Simulation summary

r²SCAN shifted to the HSE06 gap run on tetragonal RbTl2PaF8 (I-4m2, No. 119) finished: ordinary-ray index of refraction at a wavelength of 589 nm = 1.70, index of refraction along c at a wavelength of 589 nm = 1.69
r²SCAN run on monoclinic Sc2RhGeSi (C2/m, No. 12) finished: mean Bader charge on scandium atoms = 1.55 e, mean Bader charge on rhodium atoms = -1.40 e, mean Bader charge on germanium atoms = -1.48 e, mean Bader charge on silicon atoms = -0.23 e
r²SCAN run on cubic Ca8N4S (F-43m, No. 216) finished: average QTAIM atomic volume of Ca = 16.2 Å^3, average QTAIM atomic volume of N = 24.2 Å^3, average QTAIM atomic volume of S = 42.0 Å^3
r²SCAN run on cubic Th2Np2N7 (Fd-3m, No. 227) finished: CBM effective mass = 11.00 m_0
r²SCAN+rVV10 run on BaPtAuBiSb (P21/m) finished: density of states at the Fermi level = 0.33 per eV per atom
r²SCAN run on tetragonal Ag4Zn4In (I4/mmm, No. 139) finished: absorption cross section per unit volume of a small sphere in water from 400 to 700 nm = 12 μm²/μm³, absorption cross section per unit volume of a small sphere in water from 700 to 1350 nm = 1.8 μm²/μm³
r²SCAN run on PbCrPuO6 (P-31c) finished: basal-plane hole effective mass = 3.3 m_0, hole effective mass along c = 5.2 m_0
r²SCAN+rVV10 run on monoclinic Na4PbGe2Se6 (C2, No. 5) finished: electric field gradient Vzz at Pb = -1.45 ×10²¹ V/m², (Vxx − Vyy)/Vzz at the Pb site = 0.10, electric field gradient Vzz at Ge = -5.45 ×10²¹ V/m², (Vxx − Vyy)/Vzz at the Ge site = 0.10, Ge quadrupolar coupling constant CQ (absolute value) = 25.8 MHz, highest Ge NQR frequency = 4.30 MHz
r²SCAN+rVV10 run on trigonal C7H8MnO7 (P3_221, No. 154) finished: average QTAIM atomic volume of Mn = 10.1 Å^3, average QTAIM atomic volume of H = 3.5 Å^3, average QTAIM atomic volume of C = 9.6 Å^3, average QTAIM atomic volume of O = 16.9 Å^3
r²SCAN+rVV10 run on orthorhombic CsK2PdO2 (Pnnm, No. 58) finished: effective electron mass in the a direction = 7.3 m_0, electron effective mass along c = 12 m_0, electron effective mass along b = 12 m_0
r²SCAN run on orthorhombic Sc4BS3 (Cmmm, No. 65) finished: lightness (L*) = 65, a* = 2, CIE 1976 b* coordinate = 8, C* = 8
r²SCAN run on hexagonal Sc2Ir12Si7 (P-6, No. 174) finished: 3d-projected electron count per Sc site in the occupied bands = 1.8, occupied Sc 3d band center relative to the Fermi level = -2.45 eV, 5d-projected electron count per Ir site in the occupied bands = 8.1, occupied Ir 5d band center relative to the Fermi level = -3.42 eV, 3p-projected electron count per Si site in the occupied bands = 2.8, occupied Si 3p band center relative to the Fermi level = -4.92 eV
r²SCAN+rVV10 run on monoclinic HgAs2 (C2/m, No. 12) finished: minimum As–As interatomic distance = 2.44 Å, shortest Hg–As bond length = 2.59 Å
r²SCAN run on triclinic PtScF6 (P-1, No. 2) finished: 5d-projected electron count per Pt site in the occupied bands = 7.8, occupied Pt 5d band centre relative to the VBM = -2.79 eV, 3d-projected electron count per Sc site in the occupied bands = 1.0, occupied Sc 3d band centre relative to the VBM = -4.90 eV, 2p-projected electron count per F site in the occupied bands = 5.6, occupied F 2p band centre relative to the VBM = -4.52 eV
r²SCAN run on Sc3CuC2 (P63/mmc) finished: 3d-projected electron count per Sc site in the occupied bands = 1.7, 3d-projected electron count per Cu site in the occupied bands = 9.8, occupied Cu 3d band center relative to the Fermi level = -2.66 eV, 2p-projected electron count per C site in the occupied bands = 3.5, occupied C 2p band center relative to the Fermi level = -1.26 eV
GW (G0W0 from r²SCAN) run on tetragonal In2TeS4 (I4/m, No. 87) finished: computed band gap = 2.64 eV
r²SCAN run on SrPd7Sn2P2 (C2/m) finished: ΔHf = -0.59 eV/atom
r²SCAN run on orthorhombic NbCo (Pnma, No. 62) finished: Co quadrupolar coupling constant CQ (absolute value) = 39.4 MHz, highest Co NQR frequency = 8.31 MHz
r²SCAN+rVV10 run on orthorhombic Ba5Se4Br (Immm, No. 71) finished: average QTAIM atomic volume of Ba = 29.1 Å^3, average QTAIM atomic volume of Se = 43.1 Å^3, average QTAIM atomic volume of Br = 39.9 Å^3
r²SCAN run on cubic Mg4Pt7Si6 (Im-3m, No. 229) finished: Pt 5d projected DOS at the Fermi level (states/eV per Pt atom) = 0.12, Si 3p projected DOS at the Fermi level (states/eV per Si atom) = 0.10
r²SCAN run on trigonal Y2VGa6 (P-3m1, No. 164) finished: volume per atom = 18.6 Å3/atom
r²SCAN+U run on tetragonal K4CoO4 (P4_2/nmc, No. 137) finished: average QTAIM atomic volume of K = 19.4 Å^3, average QTAIM atomic volume of Co = 8.5 Å^3, average QTAIM atomic volume of O = 18.2 Å^3
GW (G0W0 from r²SCAN) run on triclinic RuSi4P4 (P1, No. 1) finished: computed minimum vertical gap between the valence and conduction bands = 2.38 eV, quasiparticle weight at the valence band maximum = 0.75, quasiparticle renormalization factor Z at the CBM = 0.78, computed electronic band gap Eg with SOC included = 1.94 eV, computed minimum direct band gap with spin-orbit coupling = 2.37 eV; vs measured: band gap 1.9 eV (powder, diffuse reflectance)
r²SCAN run on InNbO4 (Pnc2) finished: CBM effective mass = 3.10 m_0